| Crystal | Space group | System | Theory | Remark | Result | measured |
|---|---|---|---|---|---|---|
| orthorhombic TiAl₂ | Cmmm | +0.75% uniaxial strain along [001] | WC | - | calculated bandgap 0.00 eV | - |
| YPO4 | I41/amd | on the lattice of YAsO4 | PBE | without LO-TO splitting | top zone-centre optical mode 934 cm⁻¹ | unstrained YPO4 (I41/amd): highest zone-centre phonon 1058 cm⁻¹ (Raman) |
| monoclinic Sc₄Ga₃BN₈ | Pm | at 6 GPa | PBE | - | cell length a 5.864 Å; lattice parameter b 3.322 Å; c 9.788 Å; mass per unit volume 4.457 g cm⁻³; average distance from each atom to its closest neighbor 1.882 Å; minimum first-shell coordination distance d_min of Ga 1.898 Å | - |
| LiPF6 | R-3 | +2% biaxial strain in the (0001) plane | PBEsol | - | mean atomic volume 10.9 Å3/atom | - |
| W3Ru3P2 | Pm | - | LDA | - | density of electronic states g(E) within roughly 0.2 eV on either side of the Fermi level 0.701 states/eV per atom | - |
| tetragonal In₂GaP₃ | I4̄m2 | - | PBE | - | formation enthalpy -0.29 eV/atom | - |
| trigonal Ti₃Mo₃C₂N₄ | P3m1 | - | PET-MAD-S 1.6 (machine-learned potential) | - | isotropic shear modulus μ (Hill approximation) 172.4 GPa; E_VRH 430.4 GPa; stiffness matrix element C11 455.4 GPa; stiffness matrix element C12 126.8 GPa; stiffness matrix element C13 221.1 GPa; stiffness matrix element C33 563.1 GPa | - |
| monoclinic RbGeBrI₂ | Cm | +3.6% uniaxial strain along [001] | PET-OMat-S (machine-learned potential) | without LO-TO splitting | top zone-centre optical mode 189 cm⁻¹ | - |